crystal & symmetry & system & theory & remark & volume [Å³ per atom] & lab value \\
\hline
NbP & P63/mmc & - & PET-OMat-S (machine-learned potential) & - & 19.6 & - \\
cubic titanium carbide & - & - & r²SCAN & - & 10.2 & volume = 10.13 Å³/atom (diffraction) \\
ZrSn2SiGe4 & Cm & Cm-ordered, unlike-pair fraction 0% & r²SCAN & - & 25.2 & - \\
manganese & Im-3m & under 9 GPa pressure & GGA-PBEsol & - & 10.2 & Mn (I-43m) at ambient pressure: volume = 12.20 Å³/atom (diffraction) \\
HgCdSSe & R3m & - & GGA-PBE & - & 28.7 & - \\
GeSiC & P3m1 & - & PET-OMat-S (machine-learned potential) & - & 14.2 & - \\
Co3Fe & P4/mmm & - & MACE-MPA-0 (machine-learned potential) & not the ground state & 11.3 & - \\
magnesium silicon arsenide & Pna2_1 & - & DFT-LDA & - & 23.0 & - \\
Zn3CdSe2Te2 & Pm & biaxially strained by +2.4% in the (001) plane & Stillinger-Weber (force field) & - & 27.5 & - \\
W2CoTa & F-43m & - & EAM (force field) & not the ground state & 15.5 & - \\
Al3PAs2 & Imm2 & -1% uniaxial deformation along [010] & PET-OMat-S (machine-learned potential) & - & 22.5 & - \\
HfMoCN & P3m1 & - & PET-OMAD-S (machine-learned potential) & - & 11.0 & - \\
Au2PdInSn4 & P2/m & +0.75% biaxial strain in the (001) plane & GGA-PBEsol & - & 23.3 & - \\
PtRu2Pd3Si3 & Amm2 & biaxially strained by +1% in the (001) plane & GGA-PBE & - & 14.6 & - \\
MgCl2 & Pnnm & - & DFT-LDA & - & 20.5 & MgCl2 (P-3m1): volume = 22.68 Å³/atom (diffraction) \\
MgSiO3 & R3c & -3% uniaxial strain along [0001] & GGA-PBE & - & 8.5 & unstrained MgSiO3 (Pbca): volume = 10.43 Å³/atom (diffraction) \\